DFT results

| formula | space group | functional | remark | mean atomic volume [A^3/atom] | observed |
|---|---|---|---|---|---|
| MgCd2ZnTe4 | I-4 | PBE+D3(BJ) | - | 32.9 | - |
| Sn3N4 | I-43d | GGA-PBEsol | - | 14.6 | - |
| rhombohedral PdNi | R-3m, No. 166 | CHGNet 0.3.0 (machine-learned potential) | - | 13.4 | - |
| cubic GaB3P4 | P-43m, No. 215 | GGA-PBEsol | - | 13.5 | - |
| triclinic Si10GeCSn8 | P1, No. 1 | r2SCAN+SOC | - | 24.2 | - |
| rhombohedral InGa4P5 | R3m, No. 160 | MACE-MPA-0 (machine-learned potential) | - | 22.0 | - |
| monoclinic TaNbC2 | C2/m, No. 12 | r²SCAN | - | 11.2 | - |
| tetragonal MgZnO2 | P4/mmm, No. 123 | GGA-PBE | - | 9.9 | - |
| MnCrGe2 | Fm-3m | DFT-LDA | - | 12.2 | - |
| SnPb3Se4 | Pm-3m | GGA-PBEsol | - | 27.9 | - |
| NiO | Fm-3m | rigid-ion Morse (force field) | not the ground state | 9.2 | volume = 9.11 Å³/atom (diffraction) |
| BiInSe3 | P21/m | PBE+D3(BJ) | - | 26.6 | - |
| rhombohedral YAl3N4 | R-3m, No. 166 | PW91 | - | 10.1 | - |
| tetragonal Li2CaGeO4 | I-42m, No. 121 | GGA-PBEsol | - | 10.8 | volume = 10.89 Å³/atom (diffraction) |
| orthorhombic Mg2Zn2STe3 | Pmm2, No. 25 | PET-MAD-S 1.6 (machine-learned potential) | - | 28.3 | - |
| orthorhombic Mo2WO9 | Cmmm, No. 65 | GGA-PBE | - | 15.2 | - |
| orthorhombic Ti2Zr3N5 | Immm, No. 71 | PET-OMat-S (machine-learned potential) | - | 11.2 | - |
| monoclinic Ga4AlP4N | Cm, No. 8 | GGA-PBEsol | - | 18.1 | - |
| tetragonal Ni2FePt | P4/mmm, No. 123 | GGA-PBEsol | - | 12.0 | - |
| thortveitite-type In2Ge2O7 | C2/m | GGA-PBE | - | 13.5 | volume = 12.73 Å³/atom (300 K, diffraction) |
| orthorhombic MnIrSi | Pnma, No. 62 | PET-OMat-S (machine-learned potential) | - | 14.0 | - |
| orthorhombic W2HfSnS8 | Pmm2, No. 25 | DFT-LDA | - | 19.1 | - |
| face-centered cubic Ru | - | GGA-PBE | - | 14.0 | Ru (P63/mmc): volume = 13.55 Å³/atom (diffraction) |
| double perovskite NaBa2ReO6 | - | WC | - | 14.1 | volume = 14.18 Å³/atom (diffraction) |